DFT results

DFT-r2SCAN run on RaIn4Se7 in Pmn21, temperature: 300 finished: phonon thermal conductivity κph in the direction where it is highest, from the Boltzmann equation with r2SCAN at room temperature = 0.43 W/(m K), average lattice thermal conductivity κL at room temperature without isotope scattering (Boltzmann transport equation, r2SCAN) = 0.39 W/(m K), 4-phonon to total scattering rate ratio for heat-carrying modes (phonon BTE, r2SCAN, 300 K) = 20.1 %, phonon mean free path at 50% cumulative lattice thermal conductivity at room temperature (BTE, r2SCAN) = 6.3 nm, phononic thermal conductivity κph parallel to the crystallographic a axis at room temperature from the BTE at the r2SCAN level = 0.31 W/(m K), b-axis lattice thermal conductivity at room temperature from the Boltzmann transport equation with r2SCAN = 0.42 W/(m K)
DFT-r2SCAN run on orthorhombic YSc6Se8 in Immm, #71 finished: minimum plasma frequency over polarization directions = 4.04 eV, intermediate-to-maximum principal plasma frequency ratio = 0.99, solar absorptance of a flat surface = 53 %, visible light transmittance of a film 10 nm thick = 87 %, −Re(ε)/Im(ε) at a wavelength of 633 nm = 0.00, power reflection coefficient at 633 nm = 12 %
r²SCAN+U run on Bi2NiMnO6 in P21/c finished: formation energy from the elements = -1.50 eV/atom
DFT-r2SCAN run on garnet Li3Lu3Te2O12 finished: density = 7.37 g/cc, signed distance to the hull of all other phases (positive above) = -21 meV/atom, E_coh = 5.35 eV/atom
r²SCAN+rVV10 run on orthorhombic Rb2CuNbTe4 in Fddd, #70 finished: bulk modulus B = 18 GPa
r²SCAN+U with the gap of HSE06, with independent particles run on trigonal Ni3PdPt2O9 in P3c1, #158 finished: film extinction coefficient at 248 nm = 1.72, 248 nm refractive index (RI) of the film = 2.55
r²SCAN+rVV10 run on orthorhombic Cu2SiTe3 in Pnma, #62 finished: density = 5.83 g/cc, signed distance to the hull of all other phases (positive above) = 75 meV/atom, E_coh = 3.47 eV/atom [experiment: Cu2SiTe3 (cubic): density = 5.47 g/cm³ (possibly tetragonal)]
r²SCANh run on orthorhombic KLiSn2Te3 in Pmn2_1, #31 finished: calculated VBM–CBM gap = 0.77 eV
Boltzmann equation in r²SCAN run on CaWN2 in P63/mmc, temperature: 300 finished: BTE-calculated mean phonon thermal conductivity κph at room temperature using the r²SCAN functional = 65.71 W/(m K), smallest eigenvalue of the κL tensor at room temperature (r2SCAN-BTE) = 24.54 W/(m K), κL,max/κL,min at room temperature (r2SCAN, BTE) = 3.52, average phonon linewidth-to-frequency ratio at room temperature from the Boltzmann transport equation with r2SCAN = 0.30 %, off-diagonal share of the lattice thermal conductivity at room temperature from r2SCAN Boltzmann transport = 0.08 %
DFT-r2SCAN run on (100)-oriented orthorhombic MgPtGe surface in Pnma, #62 finished: surface energy per unit area = 0.96 J m⁻²
DFT-r2SCAN run on trigonal CuSiTe2 in P3m1, #156 finished: bulk modulus B = 59 GPa
r²SCAN+U run on NaAgCu2O4 in P-1 finished: modulus of rigidity = 33 GPa, Young's modulus E = 89 GPa
Boltzmann equation in r²SCAN run on orthorhombic Mg3N2 in Pbcn, #60, temperature: 300 finished: average lattice thermal conductivity at room temperature (r2SCAN) = 10.4 W/(m K), smallest eigenvalue of the κL tensor at room temperature (r2SCAN-BTE) = 9.88 W/(m K), κL,max/κL,min at room temperature (r2SCAN, BTE) = 1.08, average phonon linewidth-to-frequency ratio at room temperature from the Boltzmann transport equation with r2SCAN = 1.31 %, off-diagonal share of the lattice thermal conductivity at room temperature from r2SCAN Boltzmann transport = 6.72 %
phonons at Γ and the response to a field (r²SCAN+rVV10) run on Se11S in C2 finished: zero-frequency dielectric constant ε(0) given to AMSET = 11.0, ħω_po = 17 meV
Boltzmann equation in PET-MAD, on a structure that the potential relaxed and DFT didn't run on tetragonal AlNbO4 in I4_1md, #109, temperature: 300 finished: direction-averaged lattice thermal conductivity at room temperature from the phonon BTE with a machine-learning interatomic potential = 6.01 W/(m K), lattice thermal conductivity along the most conductive direction at room temperature from the Boltzmann transport equation with a machine-learned potential = 6.04 W/(m K), lattice thermal conductivity along the least conductive direction at room temperature (BTE, machine-learned potential) = 6.00 W/(m K), anisotropy factor κ_lat(max)/κ_lat(min) at room temperature from the BTE with MLIP force constants = 1.01, average lattice thermal conductivity without isotope scattering at room temperature from the Boltzmann transport equation with a machine-learned interatomic potential = 6.01 W/(m K), mean ratio of phonon linewidth to phonon frequency at room temperature from the Boltzmann equation with MLIP force constants = 3.44 % [experiment: AlNbO4 (C2/m): thermal conductivity = 2 W/(m K) (polycrystal, 90.6% dense, 298 K, laser flash with DSC heat capacity)]
DFT-r2SCAN run on BiGeTe4 in P-3m1 finished: formation energy from the elements = -0.09 eV/atom